DFT results

When NiAg2Al3 (P4/mmm) (+1.5% biaxial strain in the (001) plane, other dimensions held) is calculated with WC, the DOS within ~0.2 eV of EF is 0.307 states/eV per atom. When Ir7Pt (Cmmm) (+2.4% (010) biaxial strain) is calculated with DFT (r2SCAN), the DOS within ~0.2 eV of EF is 1.060 states/eV per atom, the strain energy per atom is 29.88 meV per atom and the mean in-plane stress σ∥ (positive = tensile) is 13.19 GPa. When Au4InBi (P-6m2) is calculated with SCAN, the DOS within ~0.2 eV of EF is 0.384 states/eV per atom. When TaMoSe4 (P-6m2) (-1.5% biaxial strain in the (0001) plane) is calculated with LDA+SOC, the DOS within ~0.2 eV of EF is 0.412 states/eV per atom. We ran DFT (PBE) on TiSnS4 (Cmmm) and found that its DOS within ~0.2 eV of EF is 0.174 states/eV per atom. When Cd3BN3 (P4/mmm) (uniaxial ε_[100] = +2%, ε⊥ = 0) is calculated with DFT (r2SCAN), the DOS within ~0.2 eV of EF is 0.080 states/eV per atom, the strain energy per atom is 3.345 meV per atom and the longitudinal stress in uniaxial tension (+) or compression (−) is 3.931 GPa. We ran DFT-LDA on Co3In2Te2 (R-3m) and found that its DOS within ~0.2 eV of EF is 1.086 states/eV per atom, its DOS spin polarization near EF is -36.99 % and its largest local spin magnetic moment μ_spin is 0.428 μ_B. We ran PBE+SOC on SrCd (Pm-3m) and found that its DOS within ~0.2 eV of EF is 0.735 states/eV per atom and its average band velocity magnitude at EF is 5.507 10⁵ m/s. When NbTi2TaGe4 (Pmmm) (at 16 GPa) is calculated with DFT-LDA, the DOS within ~0.2 eV of EF is 0.522 states/eV per atom. We ran DFT (PBE) on FeCo2Te4 (C2/m) (pressure: 2.5 GPa) and found that its DOS within ~0.2 eV of EF is 0.642 states/eV per atom, its DOS spin polarization near EF is -9.07 % and its largest local spin magnetic moment μ_spin is 0.955 μ_B. When body-centered cubic K (pressure: 2 GPa) is calculated with AM05, the DOS within ~0.2 eV of EF is 0.682 states/eV per atom, the average band velocity magnitude at EF is 8.213 10⁵ m/s, the polarization-averaged intraband plasma energy is 4.610 eV and the product of resistivity and electron mean free path, averaged over directions is 18.38 10⁻¹⁶ Ω m². Experiment gives K (Im-3m) at ambient pressure a plasma energy of 3.84 eV (300 K, extrapolated from infrared, Drude fit from infrared). When PdNi3GeSi3 (Pm) is calculated with WC, the DOS within ~0.2 eV of EF is 0.277 states/eV per atom. When ordered Sn0.25Si0.75 (C2) is calculated with PBE+SOC, the DOS within ~0.2 eV of EF is 0.167 states/eV per atom. We ran DFT (PBEsol) on ordered InCaAs0.5Sb0.5 (P4mm) (lattice fixed to that of Hg2Ca2AsSb) and found that its DOS within ~0.2 eV of EF is 0.639 states/eV per atom. When Zn4P2S (P4/mmm) is calculated with DFT (r2SCAN) (remark: doubtful), the DOS within ~0.2 eV of EF is 0.255 states/eV per atom. We ran DFT (PBEsol) on Zn3As2 (Pn-3m) and found that its DOS within ~0.2 eV of EF is 0.189 states/eV per atom. We ran PBEsol+SOC on RuMo2Si6 (P-3m1) (at 6 GPa) and found that its DOS within ~0.2 eV of EF is 0.535 states/eV per atom. When TiMoGe2 (P-6m2) (+0.8% (0001) biaxial strain) is calculated with optB88-vdW, the DOS within ~0.2 eV of EF is 0.695 states/eV per atom, the average band velocity magnitude at EF is 3.270 10⁵ m/s, the strain energy per atom is 0.886 meV per atom and the mean in-plane stress σ∥ (positive = tensile) is 0.824 GPa. When YCu2Er (Fm-3m) (lattice fixed to that of YCu2In) is calculated with PBE+U, the DOS within ~0.2 eV of EF is 0.548 states/eV per atom, the average band velocity magnitude at EF is 5.041 10⁵ m/s, the DOS spin polarization near EF is -3.82 % and the largest local spin magnetic moment μ_spin is 2.984 μ_B. We ran DFT (PBE) on PdCo (C2/m) and found that its DOS within ~0.2 eV of EF is 1.201 states/eV per atom, its average band velocity magnitude at EF is 2.574 10⁵ m/s, its DOS spin polarization near EF is -78.63 % and its largest local spin magnetic moment μ_spin is 1.925 μ_B. Experimentally, Co0.5Pd0.5 (alloy, Fm-3m) has an ordered moment of 1.97 μB (for Co, magnetic diffuse neutron scattering). When MnTe (Fm-3m) is calculated with DFT (PBEsol), the DOS within ~0.2 eV of EF is 0.781 states/eV per atom, the average band velocity magnitude at EF is 5.282 10⁵ m/s, the DOS spin polarization near EF is -42.39 % and the largest local spin magnetic moment μ_spin is 3.803 μ_B. In experiments on MnTe (NiAs type, P63/mmc), the ordered moment is 5 μB (for Mn). When FePt (Pm-3m) is calculated with DFT (PBE) (remark: not the ground state), the DOS within ~0.2 eV of EF is 1.395 states/eV per atom, the average band velocity magnitude at EF is 3.040 10⁵ m/s, the DOS spin polarization near EF is -81.07 % and the largest local spin magnetic moment μ_spin is 3.097 μ_B. Measurements on FePt (CuAuI type, P4/mmm) find an ordered moment of 2.8 μB (for Fe, 300 K, atomically ordered). When W2Mo (P-3m1) is calculated with DFT (PBEsol), the DOS within ~0.2 eV of EF is 0.498 states/eV per atom and the average band velocity magnitude at EF is 7.931 10⁵ m/s. When La3Ag (P63/mmc) (pressure: 2 GPa) is calculated with AM05, the DOS within ~0.2 eV of EF is 1.193 states/eV per atom. When LaFeSi (P4/nmm) is calculated with DFT (r2SCAN), the DOS within ~0.2 eV of EF is 0.907 states/eV per atom. We ran DFT-LDA on PtCuAl2 (P2/m) (+3% biaxial strain in (001), no Poisson relaxation) and found that its DOS within ~0.2 eV of EF is 0.347 states/eV per atom, its average band velocity magnitude at EF is 7.127 10⁵ m/s, its strain energy per atom is 28.10 meV per atom and its mean in-plane stress σ∥ (positive = tensile) is 10.12 GPa. When Ni4AlSi (P-6m2) (lattice fixed to that of Ni4InSi) is calculated with DFT (PBE), the DOS within ~0.2 eV of EF is 0.617 states/eV per atom. We ran DFT (PBE) on ordered Ta1.5Nb1.5Si2 (Amm2) and found that its DOS within ~0.2 eV of EF is 0.629 states/eV per atom. We ran PBEsol+SOC on Pb2ZnS2Te (I4mm) and found that its DOS within ~0.2 eV of EF is 0.203 states/eV per atom. When HfZrN2 (P-3m1) (on the lattice of HfMoN2) is calculated with DFT (r2SCAN), the DOS within ~0.2 eV of EF is 0.414 states/eV per atom and the average band velocity magnitude at EF is 4.615 10⁵ m/s. We ran DFT-LDA on GeTiCSn (Pmm2) (+0.5% (001) biaxial strain) and found that its DOS within ~0.2 eV of EF is 0.631 states/eV per atom. When ordered Hf0.5Zr0.5SeTe (Pm) is calculated with DFT-LDA, the DOS within ~0.2 eV of EF is 0.231 states/eV per atom.